DFT results

Mg₃S₂Se in Immm, orthorhombic by HSE => calculated largest spacing between adjacent energy levels near the Fermi level 3.220 eV, calculated E_LUMO − E_HOMO 3.220 eV
ordered Ba₀.₅Ca₀.₅S in P6₃/mmc, hexagonal, Pb dopant on a Ca site (Pb_Ca), sublattice concentration 1/8 by HSE => calculated largest spacing between adjacent energy levels near the Fermi level 2.863 eV, calculated E_LUMO − E_HOMO 2.863 eV
TlCu₂BiCl₆ in R-3, rhombohedral by SCAN0 => calculated largest spacing between adjacent energy levels near the Fermi level 4.187 eV, calculated E_LUMO − E_HOMO 4.187 eV
alpha-SnSe in Pnma by rVV10 => calculated largest spacing between adjacent energy levels near the Fermi level 0.721 eV, calculated E_LUMO − E_HOMO 0.721 eV [experimental value: band gap = 0.9 eV (orthorhombic)]
TiSn₃S₆Se₂ in P-3m1, trigonal, neutral vacancy on the S sublattice (V_S) (site 3 of 3), supercell of 36 atoms by DD-RSH-CAM (remark: doubtful) => calculated largest spacing between adjacent energy levels near the Fermi level 0.569 eV
Mg3Ga2SnO8 in Cm by GW (G₀W₀@r²SCAN) => calculated largest spacing between adjacent energy levels near the Fermi level 4.591 eV, calculated E_LUMO − E_HOMO 4.591 eV
Ti₂Ni₂GeSi in R3m, rhombohedral by DD-r²SCANH => calculated largest spacing between adjacent energy levels near the Fermi level 0.962 eV, calculated E_LUMO − E_HOMO 0.962 eV
Ga₃Al₄As₇ in Imm2, orthorhombic, neutral As-on-Al antisite defect (As_Al) (site 1 of 2), supercell of 28 atoms by DFT-LDA => calculated largest spacing between adjacent energy levels near the Fermi level 0.350 eV, calculated E_LUMO − E_HOMO 0.350 eV
bismuth orthovanadate (BiVO₄) in Pnna, orthorhombic, neutral O self-interstitial (Oᵢ), supercell of 48 atoms by CAM-B3LYP => calculated largest spacing between adjacent energy levels near the Fermi level 5.834 eV, calculated E_LUMO − E_HOMO 5.834 eV
BaCaMnTe3 in Cmcm, Sb substituting for Te (6-fold site), 1 in 18 by HSE (remark: not the ground state) => calculated largest spacing between adjacent energy levels near the Fermi level 1.333 eV, total magnetic moment per cell 29 Bohr magnetons, maximum local spin moment 4.432 Bohr magnetons
Li2CoGeS4 in Pc, As substituting for S (site 1 of 4), 1 in 16 by r²SCAN50 => calculated largest spacing between adjacent energy levels near the Fermi level 4.176 eV, calculated E_LUMO − E_HOMO 4.176 eV, total magnetic moment per cell 13 Bohr magnetons, maximum local spin moment 2.750 Bohr magnetons
spinel magnesium indium selenide, neutral vacancy on the Se sublattice (V_Se), supercell of 28 atoms by CAM-B3LYP => calculated largest spacing between adjacent energy levels near the Fermi level 4.067 eV, calculated E_LUMO − E_HOMO 4.067 eV
Cr₂Si₂O₇ in C2/m, monoclinic by DFT-LDA (remark: not the ground state) => calculated largest spacing between adjacent energy levels near the Fermi level 0.832 eV, calculated E_LUMO − E_HOMO 0.832 eV
ordered MoS₁.₅Te₀.₅, W dopant on a Mo site (W_Mo) (next to 4 S and 2 Te) in a sheet, sublattice concentration 1/12 by HISS => calculated largest spacing between adjacent energy levels near the Fermi level 1.933 eV, calculated E_LUMO − E_HOMO 1.933 eV
argyrodite Li₆PO₅Br by HSE => calculated largest spacing between adjacent energy levels near the Fermi level 7.076 eV, calculated E_LUMO − E_HOMO 7.076 eV
ordered Sn₀.₅Ge₀.₁₂₅Si₀.₃₇₅ in Amm2, orthorhombic, neutral Ge-on-Si antisite defect (Ge_Si) (next to 2 Si and 2 Sn), supercell of 32 atoms by HSE => calculated largest spacing between adjacent energy levels near the Fermi level 0.523 eV, calculated E_LUMO − E_HOMO 0.523 eV
HfAt₄ in P-1, triclinic, vanadium dopant on a Hf site, sublattice concentration 1/6 by rVV10 => calculated largest spacing between adjacent energy levels near the Fermi level 0.704 eV, calculated E_LUMO − E_HOMO 0.125 eV
Cu2MnSiSe4 in I-42m, B substituting for Si, 1 in 4 by r²SCAN+rVV10 => calculated largest spacing between adjacent energy levels near the Fermi level 0.730 eV, calculated E_LUMO − E_HOMO 0.000 eV
copper(II) metasilicate (CuSiO₃) in Pmma, orthorhombic, Sn dopant on a Si site (Sn_Si), sublattice concentration 1/6 by GGA-PBEsol (remark: not the ground state) => calculated largest spacing between adjacent energy levels near the Fermi level 1.362 eV, calculated E_LUMO − E_HOMO 1.362 eV [experimental value: undoped CuSiO3 (dehydrated dioptase, R-3): band gap = 3.52 eV (powder, 300 K, UV-VIS reflectance)]
CrFCl2 in Immm, Br substituting for Cl, 1 in 16 by GW (G₀W₀@r²SCAN) => calculated largest spacing between adjacent energy levels near the Fermi level 4.231 eV, calculated E_LUMO − E_HOMO 4.231 eV
calcium metavanadate (CaV₂O₆) in C2/m, monoclinic, Cr dopant on a vanadium site (Cr_V), doped with 25% chromium by HISS (remark: doubtful) => calculated largest spacing between adjacent energy levels near the Fermi level 4.160 eV
Al₂BP₂As in P3m1, trigonal, Sb dopant on a P site (Sb_P) (next to 1 B), sublattice concentration 1/18 by GW (G₀W₀@PBE) => calculated largest spacing between adjacent energy levels near the Fermi level 1.609 eV, calculated E_LUMO − E_HOMO 1.609 eV
tetragonal double perovskite strontium zinc tungstate by HSE => calculated largest spacing between adjacent energy levels near the Fermi level 4.708 eV, calculated E_LUMO − E_HOMO 4.708 eV
wolframite InTaO4 in P2/c, Hg substituting for In, 1 in 8 by GGA-PBEsol => calculated largest spacing between adjacent energy levels near the Fermi level 3.022 eV, calculated E_LUMO − E_HOMO 0.111 eV